* Ag₁₆Al₇B₈FeO₃₂ (#1): DFT (r2SCAN) ρ 6.11 g/cc, ΔE vs. competing phases 89 meV atom⁻¹, cohesive energy 5.16 eV atom⁻¹
* Ti15SiO32 (I-4m2): r2SCAN+U ρ 3.86 g/cc, ΔE vs. competing phases 24 meV atom⁻¹
* tellurium dioxide (#135): r2SCAN+rVV10 volume per atom 16.0 Å^3/atom [lab value: TeO2 (P41212): volume 14.70 Å³/atom (diffraction)]
* Al₇PbS₁₃Tl₃ (#161): HSE06 with spin-orbit coupling HSE06 band-gap energy (SOC included) 3.39 eV, valence-band-edge spin splitting calculated with HSE06 4 meV, HSE06 linear spin-splitting constant α_VBM 0.09 eV Å, Rashba-like share of the spin pattern at the top of the valence band (HSE06 hybrid functional) 0.00 %, HSE06 spin splitting at the conduction band minimum 0.000 meV, linear-in-k spin-splitting parameter of the conduction band edge from HSE06 0.00 eV Å
* Ba₄O₁₆Sr₂Ti₂V₃ (#139): DFT (r2SCAN) volume per atom 12.7 Å^3/atom
* GeIn₂S₄(211) surface (#74): r2SCAN+rVV10 surface energy γ 0.51 J/m^2
* B₅N₃O₃ (#189): r2SCAN+rVV10 (remark: no self-trapped carrier was found) self-trapped hole (STH) binding energy 0.00 eV
* Ba₂Hf₃Nb₄O₁₅Sr₂ (#123): DFT (r2SCAN) volume per atom 13.7 Å^3/atom
* Se₁₂SnTh₄Y₂ (#12): r2SCAN+rVV10 volume per atom 32.0 Å^3/atom
* ordered Cs₂In₁.₅Al₀.₅SiP₄ (#16): hybrid DFT (HSE06) computed electronic band gap 2.31 eV
* PbHf7O16 (P1): hybrid DFT (HSE06) computed band gap including spin-orbit coupling 3.85 eV
* Al₃La₃Lu₂O₁₂(211) surface (#230): DFT (r2SCAN) surface energy γ 1.66 J/m^2
* Be₃CdSe₄ (#121): hybrid DFT (HSE06) computed minimum direct band gap 3.53 eV
* AlCa₂ClO₃ (#129): r2SCAN+rVV10 ρ 3.36 g/cc, ΔE vs. competing phases -10 meV atom⁻¹, cohesive energy 5.83 eV atom⁻¹
* iron(III) oxide(100) surface (#44): DFT (r2SCAN) ionization potential (IP) 6.16 eV [lab value: Fe2O3 (hematite (alpha, corundum type), R-3c): ionisation energy 6.6 eV (film, photoelectron spectroscopy)]
* B₈BiTlZr₅ (#156): r2SCAN+rVV10 volume per atom 13.4 Å^3/atom
* Al₂O₇Si₂ (#2), point defect Hᵢ: DFT (r2SCAN) binding energy for single-H insertion -3.75 eV, ΔV on adding one H atom 3.6 Å3, ΔM_tot of the cell on adding one H atom 1 μ_B
* 2H-YCuO2 (P63/mmc): hybrid DFT (HSE06) HSE06 Fermi surface complexity factor for electrons 3.4, HSE06 electron effective mass along the lightest direction 0.73 m₀, largest principal electron effective mass (HSE06) 0.92 m₀, smallest HSE06 direct gap between the first and second conduction bands near the band edge 0.49 eV, assured electron Fermi-surface complexity factor N_v*K* at the HSE06 level 3.4, assured electron density-of-states effective mass (HSE06) 1.78 m₀
* Ta4FeRu2 (I4/mmm): DFT (r2SCAN) shear modulus of elasticity 91 GPa, E 239 GPa
* GaS₃Sc (#36): r2SCAN+rVV10 ρ 3.22 g/cc, ΔE vs. competing phases 13 meV atom⁻¹, cohesive energy 4.80 eV atom⁻¹
* AlMgPd₂(110) surface (#225): DFT (r2SCAN) work function 4.40 eV
* MgO₂Ti (#194): DFT (r2SCAN) ΔH_f -2.84 eV atom⁻¹
* Sc6MoO12 (R-3): hybrid DFT (HSE06) computed minimum direct band gap 3.93 eV
* BaZr2Ir4Al2 (P4/nmm): DFT (r2SCAN) ρ 10.82 g/cc, cohesive energy 6.25 eV atom⁻¹, DOS at the Fermi level 0.602 per eV per atom